When Zn5CdSiO8 [Immm] is calculated with WC, the calculated lowest direct bandgap is 0.613 eV. When CCl3F3Si [#12] (at 6 GPa) is calculated with r2SCAN+rVV10, the calculated lowest direct bandgap is 6.500 eV. When Cd4ZnSTeSe3 [#5] (+1.6% uniaxial strain along [010]) is calculated with M11, the calculated lowest direct bandgap is 6.524 eV. When ordered Cd0.5Zn0.5O [#156] (+0.5% uniaxial strain along [1-100]) is calculated with r²SCAN, the calculated lowest direct bandgap is 0.255 eV. We ran HSE on kyanite (Al2SiO5) (-2.4% biaxial strain in the (100) plane) and found that its calculated lowest direct bandgap is 8.198 eV. In experiments on unstrained Al2SiO5 (kyanite, P-1), the band gap is 9.4 eV (300 K, normal-incidence specular reflectance). We ran DFT-LDA on rubidium dibromoiodide (RbIBr2) [#166] and found that its calculated lowest direct bandgap is 2.121 eV. When SnSb2Te4 [#166] is calculated with HSE, the calculated lowest direct bandgap is 0.499 eV. We ran WC on cadmium hexafluorozirconate (CdZrF6) [#67] and found that its calculated lowest direct bandgap is 5.040 eV. We ran r²SCAN on BaNiO2 [#63] and found that its calculated lowest direct bandgap is 0.794 eV. We ran TASK on As4Te5 [#11] and found that its calculated lowest direct bandgap is 1.538 eV. We ran r2SCAN0 on Ba2YInAg2S2Se4 [#12] (+1.5% uniaxial strain along [100], other dimensions held) and found that its calculated lowest direct bandgap is 2.299 eV. When ilmenite-type zinc metastannate (+2.25% shear strain between [11-20] and [0001]) is calculated with B3LYP, the calculated lowest direct bandgap is 3.664 eV and the median optical excitation energy is 10.91 eV. Experimentally, unstrained ZnSnO3 (R-3) has an optical gap of 3.7 eV (at an unstated temperature, by optical absorption). When PtSCl2 [#2] (+2.4% biaxial strain in the (100) plane, other dimensions held) is calculated with rev-vdW-DF2, the calculated lowest direct bandgap is 1.741 eV. We ran HSE on SrZrTeO6 [#149] (at 9 GPa) and found that its calculated lowest direct bandgap is 4.825 eV and its median optical excitation energy is 11.70 eV. We ran GW (G0W0 from HSE06) on C12H24N2S2 [#2] and found that its calculated lowest direct bandgap is 5.043 eV. When Mg2RuH6 [#225] (+2% uniaxial strain along [111]) is calculated with HSE, the calculated lowest direct bandgap is 4.539 eV, the strain energy per atom is 1.193 meV atom⁻¹ and the uniaxial stress σ (positive in tension) is 2.628 GPa.